tetragonal gamma-lithium aluminate, (001)-plane biaxial strain: -1.6% / DFT-PBEsol / static dielectric constant 6
ceria (#141) / DFT-PBEsol / static dielectric constant 21; vs observed: CeO2 (Fm-3m): static permittivity = 21.2 (293 K, at 0.5 to 1.5 MHz)
SnSiO₄ (#65), +1% axial strain along [001] at fixed cross-section / DFT-PBE / static dielectric constant 15
β-beryllium oxide, (001)-plane biaxial strain: -1% / DFT-PBE / static dielectric constant 7; vs observed: unstrained BeO (P63mc): static permittivity = 7.35 (293 K, dielectric measurement at 2 MHz)
MoSSe (#187), (0001)-plane biaxial strain: +2% / PBE+D3(BJ) (remark: doubtful) / static dielectric constant 14
lanthanum scandate (#156) / DFT-PBEsol / static dielectric constant 24; vs observed: LaScO3 (Pnma): static permittivity = 30 (298 K)
ScAl₃N₄ (#221), uniaxially strained by +1% along [110] / DFT-PBEsol / static dielectric constant 36; vs observed: Al0.75Sc0.25N (wurtzite, P63mc): static permittivity = 12.5 (film, along c, impedance spectroscopy)
InGaAl₂N₄ (#111) / DFT-PBEsol / static dielectric constant 10